r2SCAN+U gives CrBiO4 [I41/a, tetragonal] (remark: the magnetic order is undecided) a magnetic moment per atom of 0.2 μB/atom. r2SCAN gives Zr10Sb7 [P-31m, trigonal] a calculated bandgap of 0.0 eV. G0W0 with spin-orbit coupling predicts that SnZrF6 [Fm-3m, cubic] has a calculated bandgap of 7.5 eV. GLLB-SC predicts that Mg2FeH6 (magnesium iron hydride) [Fm-3m, cubic] has a calculated minimum direct gap minus fundamental gap from GLLB-SC of 0.00 eV. r2SCAN gives SrCaMn2O2S2 [P3m1] an atomic volume of 19 Å³ per atom. r2SCAN gives PdGd2 [Pnma, orthorhombic] an atomic volume of 26 Å³ per atom. r2SCAN+U gives Mg2EuAs2 [P-3m1, trigonal] an energy of the trivalent state relative to the divalent state of 1.61 eV per ion and a volume contraction on going from the divalent to the trivalent state of 7.0 %. HSE06 predicts that Li4NF [I41/a, tetragonal] has a calculated bandgap of 3.5 eV. r2SCAN predicts that Sn2NiSrSb [I4mm, tetragonal] has a magnetic moment per atom of 0.0 μB/atom. PBEsol gives In7K3Cl10 [P1, triclinic] a magnetic moment per atom of 0.0 μB/atom. r2SCAN gives MgSr2P2 [Cmc21, orthorhombic] a heat of formation of -1.2 eV per atom. As measured, LiBeN (P21/c) has a volume of 8.58 Å³/atom (diffraction). r2SCAN predicts that LiBeN [P213] has an atomic volume of 8 Å³ per atom. r2SCAN gives Ag4Y5KO10 [P63/mmc, hexagonal] a heat of formation of -2.6 eV per atom. r2SCAN gives Mn5Rb2O10 [C2/m, monoclinic] a heat of formation of -2.1 eV per atom. the learned potential PET-MAD (on structures that it relaxed and DFT didn't) predicts that beta-NaFeO2-type lithium gallium selenide (ion: Li, by: vacancy) has a vacancy-mediated Li migration barrier (MLIP) of 0.33 eV and a 3D percolation barrier for lithium vacancy hopping, computed with a machine-learning force field (MLFF) of 0.54 eV. r2SCAN predicts that the (100) facet of Sr2TiO4 (strontium orthotitanate) [P21/c, monoclinic] (a different cut) has a specific surface energy of 1.1 J m⁻². HSE06 gives SnSr5Br6 [C2/m, monoclinic] a calculated bandgap of 0.7 eV. Experiment gives Ba2OTe (P4/nmm) a band gap of 2.93 eV (single crystal, optical absorption edge). HSE06 predicts that Ba2OTe [I4/mcm] has a calculated direct gap Eg^dir of 1.16 eV. PBE gives MnGaSi [P4/nmm] a maximum local moment m_max of 1.60 μ_B, a spontaneous magnetization of 0.44 T, an absolute value of the spin polarization at EF of 64 % and an energy of the lowest non-ferromagnetic order relative to the ferromagnetic state of 10 meV per magnetic atom. PBE gives BiPtHf [F-43m, cubic] a heat of formation of -0.5 eV per atom. HSE06 predicts that NiHo2BaO5 [Immm, orthorhombic] (remark: 4f levels left out) has a calculated bandgap of 3.6 eV. r2SCAN predicts that SnZnBa [P63/mmc, hexagonal] has a ρ_calc of 5.61 g/cm3, an energy relative to competing phases of -28 meV/atom, a cohesive energy (E_coh) of 2.89 eV per atom and a D(EF) of 0.16 per eV per atom. r2SCAN gives BeLuC [P42/mmc, tetragonal] an atomic volume of 13 Å³ per atom. r2SCAN gives ZnCd3Pt [R-3m, rhombohedral] a magnetic moment per atom of 0.0 μB/atom. r2SCAN gives PrFe2P2 [I4/mmm] a ρ_calc of 6.33 g/cm3 and a D(EF) of 0.384 per eV per atom. r2SCAN+U predicts that K3Fe2P3O12 [C2/c, monoclinic] has a magnetic moment per atom of 0.0 μB/atom. r2SCAN predicts that IrTiSr3O7 [I4mm, tetragonal] has a heat of formation of -2.7 eV per atom. r2SCAN gives the (100) facet of RhNiP [P4/nmm, tetragonal] (ISPIN = 1) a work function Φ of 5.0 eV. r2SCAN+U predicts that NbV(BO3)2 [P-1] has a maximum local moment m_max of 2.25 μ_B, a spontaneous magnetization of 0.00 T and an energy of the lowest non-ferromagnetic order relative to the ferromagnetic state of -4 meV per magnetic atom. r2SCAN predicts that CuMgAs [P63mc, hexagonal] has a calculated bandgap of 0.2 eV. r2SCAN predicts that FeNa3O2 [C2/m, monoclinic] has a magnetic moment per atom of 0.0 μB/atom. r2SCAN+U predicts that VNiF8 [P-1, triclinic] (remark: the magnetic order is undecided) has a magnetic moment per atom of 0.1 μB/atom.